[hybrid DFT (HSE06)] CsLi2CeCl6 in R-3: maximum local spin moment = 0.985 μB
[HSE03] YMoO4 in C2/c: maximum local spin moment = 0.553 μB
[HISS] MgCr2O5 in Cmcm: maximum local spin moment = 1.860 μB
[DFT (r2SCAN)] PtNi3O6 in R3, +2% biaxial strain in the (0001) plane: maximum local spin moment = 1.611 μB, strain energy per atom = 8.425 meV atom⁻¹, average of the two in-plane principal stresses (tension taken as positive) = 6.897 GPa
[optB88-vdW+U+SOC] CaMnF6 in R-3, +1.5% biaxial strain in the (0001) plane: maximum local spin moment = 2.849 μB, maximum absolute local orbital moment = 0.024 μB
[vdW-DF-C09] Ba2LaRuO6 in P-1 (remark: not the ground state): maximum local spin moment = 1.863 μB [lab value: ordered moment 1.96 μB (powder, for Ru, neutron diffraction)]
[DFT (r2SCAN)] Ca3VO4 in P2/c: maximum local spin moment = 2.350 μB
[DFT (PBEsol)] nickel(II) metavanadate (NiV2O6) in C2/m: maximum local spin moment = 1.461 μB